First-principles data

compound  symmetry  system  theory  remark  result  expt.
Ga$_{4}$TeSe$_{3}$  P$\bar{3}$m1, no. 164  17% unlike-species pairs, P$\bar{3}$m1 ordering  LDA  -  volume per atom 24.8 Å³/atom  -
Mo$_{4}$SeTe$_{7}$  P3m1, no. 156  -0.5% axial strain in the [1$\bar{1}$00] direction  rev-vdW-DF2  -  average lateral strain 0.096 %  -
Hf$_{2}$Ti$_{2}$N$_{3}$  R3m, no. 160  -  PET-OMat-S (machine-learned potential)  -  volume per atom 12.1 Å³/atom  -
Fe3Co2  Fmmm  -2% biaxial strain in the (100) plane  MACE-MPA-0 (machine-learned potential)  -  strain-induced change in total energy 5.078 meV atom⁻¹; mean biaxial stress (tension positive) -3.338 GPa  -
WSSe  P-3m1  +2.4% biaxial strain in the (0001) plane  PBE+D3(BJ)  -  strain-induced change in total energy 16.64 meV atom⁻¹; mean biaxial stress (tension positive) 5.832 GPa  -
pyrochlore Sb$_{2}$Mn$_{2}$O$_{7}$  -  -  SevenNet-l3i5 (machine-learned potential)  not the ground state  elastic constant C$_{11}$ 306.9 GPa; elastic constant C$_{12}$ 152.3 GPa; elastic constant C$_{44}$ -1332 GPa  -
TiNbC$_{2}$  R$\bar{3}$m, no. 166  -  SevenNet-0 (machine-learned potential)  -  ΔE$_{f}$ -0.75 eV/atom  -
CrBr3  -  sheet, +1% biaxial strain in its plane  r²SCAN+rVV10  -  largest atomic spin magnetic moment 3.017 μ_B  -
PbTiO$_{2}$Te  I4mm, no. 107  at a pressure of 10 GPa  PBEsol  -  volume per atom 15.7 Å³/atom  -
Sn4S5Se3  -  sheet, +1% uniaxial strain in its plane, at right angles to a shortest lattice vector, other dimensions held  LDA  doubtful  ionization energy 6.31 eV  -
rock salt LiBr  -  at a pressure of 5 GPa  GW (G0W0 from PBE)  -  calculated min. direct gap 8.062 eV  LiBr (Fm-3m) at ambient pressure: band gap = 7.6 eV
BaSrNI  R3m, no. 160  -  PBE  doubtful  direction-averaged hole mass m$_{h}$ (harmonic mean) 6.550 m_e  -
GaAl$_{3}$PSbAs$_{2}$  Amm2, no. 38  (001)-plane biaxial strain: +3.6%  PBE  -  unit-cell parameter a 4.246 angstrom; lattice constant b 8.507 angstrom; lattice constant c 11.18 angstrom; crystallographic density D$_{x}$ 3.729 g/cc; ⟨d$_{NN}$⟩ 2.495 angstrom; shortest bond length from Al to its first coordination sphere 2.445 angstrom  -
W$_{4}$C$_{3}$Si$_{5}$  Cm, no. 8  -  PBE  -  average distance from the C site to its 10 nearest neighbors 2.510 angstrom  -
NbTi$_{3}$Si$_{2}$Ge$_{2}$  Pm, no. 6  -  PET-MAD-S 1.6 (machine-learned potential)  without LO-TO splitting  highest Γ-point phonon frequency 421 cm⁻¹  -
Cs$_{2}$S  P6$_{3}$/mmc, no. 194  -  PBEsol  -  Hill shear modulus 7.61 GPa; E$_{VRH}$ 20.09 GPa; elastic constant C$_{11}$ 35.05 GPa; elastic constant C$_{12}$ 27.08 GPa; elastic constant C$_{13}$ 7.93 GPa  -
Pt3PdGe2Si2  Pm  -0.8% uniaxial strain along [001]  PBEsol  -  N(E) within ~0.2 eV of E$_{F}$ 0.241 states/eV per atom; strain-induced change in total energy 0.536 meV atom⁻¹; axial stress under uniaxial loading (tensile positive) -1.199 GPa  -
ZrTiS$_{6}$  -  2D form, biaxial strain ε$_{∥}$ = +1.5%  PBEsol  -  ⟨d$_{NN}$⟩ 2.298 angstrom; thickness t measured between outermost atomic centres 5.702 angstrom; shortest bond length from Zr to its first coordination sphere 2.569 angstrom; longest Zr–neighbour distance in the first coordination sphere 2.698 angstrom  -
MnGa$_{4}$  Im$\bar{3}$m, no. 229  (001)-plane biaxial strain: +2.4%  PBE  -  largest atomic spin magnetic moment 1.374 μ_B; strain-induced change in total energy 10.37 meV atom⁻¹; mean biaxial stress (tension positive) 3.882 GPa  MnGa4 (Im-3m): ordered moment = 0.8 μB (for Mn, at 1.5 K, by neutron powder diffraction, on a polycrystal)
TaNbC$_{2}$  Pmm2, no. 25  -  PET-OMAD-S (machine-learned potential)  -  Hill shear modulus 118.9 GPa; E$_{VRH}$ 310.1 GPa; Poisson's ratio (Voigt–Reuss–Hill average) 0.304; longitudinal sound velocity v$_{l}$ (polycrystalline) 6.215 km s⁻¹; transverse sound velocity v$_{t}$ of the polycrystalline aggregate 3.300 km s⁻¹; Θ$_{D}$ (elastic) 488.9 K  -
BaSrTi$_{2}$O$_{6}$  Fm$\bar{3}$m, no. 225  -1% axial strain in the [001] direction  PBE  -  calculated min. direct gap 1.735 eV  BaSrTi2O6 (alloy, Pm-3m): smallest direct gap = 3.96 eV (film, optical transmittance)
WTa$_{2}$  I4/mmm, no. 139  -  PBEsol  -  N(E) within ~0.2 eV of E$_{F}$ 0.919 states/eV per atom; average band velocity magnitude at E$_{F}$ 5.375 10⁵ m/s  -
tetragonal BiOI  -  -  PBE+D3(BJ)  without LO-TO splitting  highest Γ-point phonon frequency 429 cm⁻¹  -
Ga$_{2}$TeSe  P6$_{3}$mc, no. 186  (0001)-plane biaxial strain: +1.5%  r²SCAN+rVV10  -  lowest zone-centre optic mode frequency (negative when imaginary) 17.49 cm⁻¹  -
InBi$_{5}$  P$\bar{6}$2m, no. 189  -  PBEsol  -  unit-cell parameter a 6.020 angstrom; lattice constant c 5.648 angstrom; crystallographic density D$_{x}$ 10.86 g/cc; ⟨d$_{NN}$⟩ 3.361 angstrom  -
cubic perovskite BaSnO$_{3}$  -  -  optB88-vdW  -  volume per atom 14.8 Å³/atom  volume = 13.87 Å³/atom (diffraction)
Cs$_{2}$PbHgBr$_{6}$  P4/mmm, no. 123  -  r2SCAN  -  volume per atom 38.6 Å³/atom  -
WMoS$_{6}$  Pmma, no. 51  -  PBE  -  N(E) within ~0.4 eV of E$_{F}$ 0.281 states/eV per atom  -
zinc-blende InP  F-43m  -0.5% biaxial strain in the (001) plane  AM05  -  calculated min. direct gap 0.438 eV  unstrained InP (sphalerite, F-43m): band gap = 1.35 eV (at Γ)
Pt$_{3}$Zn$_{5}$  Pmm2, no. 25  -  MACE-MPA-0 (machine-learned potential)  -  Hill shear modulus 37.27 GPa; E$_{VRH}$ 102.3 GPa; Poisson's ratio (Voigt–Reuss–Hill average) 0.372; longitudinal sound velocity v$_{l}$ (polycrystalline) 3.771 km s⁻¹; transverse sound velocity v$_{t}$ of the polycrystalline aggregate 1.703 km s⁻¹; Θ$_{D}$ (elastic) 233.2 K  -
KBiSn$_{2}$O$_{6}$  Amm2, no. 38  -  HSE06@PBE  -  calculated band gap 3.03 eV  -
Na$_{6}$GeO  P$\bar{6}$m2, no. 187  -  SevenNet-l3i5 (machine-learned potential)  -  ΔE$_{f}$ -0.28 eV/atom  -